{"compound": "Ti2RuAl", "space_group": "P3m1", "method": "DFT (PBE)", "DOS near EF (about ±0.2 eV) [states/eV per atom]": 0.826, "average Fermi velocity [10⁵ m/s]": 2.694}
{"compound": "WV2", "space_group": "Fd-3m", "method": "DFT (PBE)", "DOS near EF (about ±0.2 eV) [states/eV per atom]": 0.554}
{"compound": "CaZn2Sb2", "space_group": "P-3m1", "method": "DFT (LDA)", "DOS near EF (about ±0.2 eV) [states/eV per atom]": 0.033}
{"compound": "NaAu2", "space_group": "Fd-3m", "method": "WC", "DOS near EF (about ±0.2 eV) [states/eV per atom]": 0.228}
{"compound": "ZrCu2In", "space_group": "Fm-3m", "method": "AM05", "DOS near EF (about ±0.2 eV) [states/eV per atom]": 0.326, "average Fermi velocity [10⁵ m/s]": 6.966}
{"compound": "AlB2-type MgB2", "system": "-1.6% uniaxial strain along [0001]", "method": "DFT (PBE)", "DOS near EF (about ±0.2 eV) [states/eV per atom]": 0.232, "average Fermi velocity [10⁵ m/s]": 8.420, "direction-averaged Drude plasma frequency [eV]": 7.086, "free-carrier plasma energy in the ab plane [eV]": 7.080, "c-axis unscreened plasma energy [eV]": 7.098, "product of resistivity and electron mean free path, averaged over directions [10⁻¹⁶ Ω m²]": 9.066, "measured": "MgB2 (P6/mmm): plasma energy = 6.3 eV (roughly, along c, from the spectral weight below 1.7 eV, at room temperature, by ellipsometry and reflectivity, on a single crystal); unstrained MgB2 (P6/mmm): plasma energy = 6.3 eV (in the basal plane, 295 K, ellipsometry and reflectivity)"}
{"compound": "antiperovskite Ti3InC", "space_group": "Pm-3m", "method": "DFT (PBEsol)", "DOS near EF (about ±0.2 eV) [states/eV per atom]": 0.675, "polycrystalline shear modulus in the Voigt-Reuss-Hill approximation [GPa]": 99.89, "aggregate Young's modulus Y (VRH) [GPa]": 247.8, "elastic tensor component C11 [GPa]": 320.1, "elastic tensor component C12 [GPa]": 78.52, "elastic tensor component C44 [GPa]": 87.95}
{"compound": "rutile-type RhO2", "system": "-4.5% biaxial strain in the (110) plane", "method": "DFT (PBEsol)", "DOS near EF (about ±0.2 eV) [states/eV per atom]": 0.536, "direction-averaged Drude plasma frequency [eV]": 3.743, "product of resistivity and electron mean free path, averaged over directions [10⁻¹⁶ Ω m²]": 11.22, "ΔE vs. the undeformed cell [meV/atom]": 96.11, "mean biaxial stress (tension positive) [GPa]": -36.52}
{"compound": "hcp Ag", "space_group": "P63/mmc", "system": "+2% uniaxial strain along [1-100]", "method": "DFT (PBEsol)", "DOS near EF (about ±0.2 eV) [states/eV per atom]": 0.289, "average Fermi velocity [10⁵ m/s]": 12.87, "direction-averaged Drude plasma frequency [eV]": 9.009, "product of resistivity and electron mean free path, averaged over directions [10⁻¹⁶ Ω m²]": 8.332, "σ_uniaxial (tensile > 0) [GPa]": 1.966, "measured": "unstrained Ag (Fm-3m): plasma energy = 9 eV"}
{"compound": "TiP-type ZrAs", "system": "+3.6% biaxial strain in the (0001) plane, other dimensions held", "method": "DFT (PBE)", "DOS near EF (about ±0.2 eV) [states/eV per atom]": 0.359}
{"compound": "Be5Co", "space_group": "F-43m", "method": "DFT (r2SCAN)", "DOS near EF (about ±0.2 eV) [states/eV per atom]": 0.444}
{"compound": "hcp Y", "space_group": "P63/mmc", "method": "DFT (PBEsol)", "DOS near EF (about ±0.2 eV) [states/eV per atom]": 1.940, "average Fermi velocity [10⁵ m/s]": 2.805, "direction-averaged Drude plasma frequency [eV]": 4.141, "free-carrier plasma energy in the ab plane [eV]": 3.487, "c-axis unscreened plasma energy [eV]": 5.207, "product of resistivity and electron mean free path, averaged over directions [10⁻¹⁶ Ω m²]": 10.03}
{"compound": "bcc Rb", "system": "at 1.5 GPa", "method": "PBE+SOC", "DOS near EF (about ±0.2 eV) [states/eV per atom]": 0.889, "average Fermi velocity [10⁵ m/s]": 6.579}
{"compound": "TaSi", "space_group": "Pm-3m", "method": "PW91", "DOS near EF (about ±0.2 eV) [states/eV per atom]": 0.794, "direction-averaged Drude plasma frequency [eV]": 6.491, "product of resistivity and electron mean free path, averaged over directions [10⁻¹⁶ Ω m²]": 6.989}
{"compound": "CaPd2Si2", "space_group": "I4/mmm", "system": "on the lattice of CaPd2As2", "method": "LAK", "DOS near EF (about ±0.2 eV) [states/eV per atom]": 0.507}
{"compound": "CaCu5-type YCu5", "space_group": "P6/mmm", "method": "DFT (PBEsol)", "DOS near EF (about ±0.2 eV) [states/eV per atom]": 0.524, "polycrystalline shear modulus in the Voigt-Reuss-Hill approximation [GPa]": 50.66, "aggregate Young's modulus Y (VRH) [GPa]": 134.1, "elastic tensor component C11 [GPa]": 185.8, "elastic tensor component C12 [GPa]": 89.96, "elastic tensor component C13 [GPa]": 92.85}